Calculations on CrSb2 [Fdd2] (+1.5% biaxial strain in the (010) plane) with r²SCAN yield a D(E) averaged from about 0.4 eV below to about 0.4 eV above EF of 0.268 states/eV per atom and a largest atomic spin magnetic moment of 3.165 Bohr magnetons. In the lab, unstrained CrSb2 (orthorhombic marcasite, Pnnm) shows an ordered moment of 1.9 μB (for Cr, neutron diffraction).
With LAK, we obtain for Ni8PdFe2Mn [P4mm] a D(E) averaged from about 0.4 eV below to about 0.4 eV above EF of 0.451 states/eV per atom, a spin polarization near the Fermi level of -42.92 % and a largest atomic spin magnetic moment of 3.737 Bohr magnetons.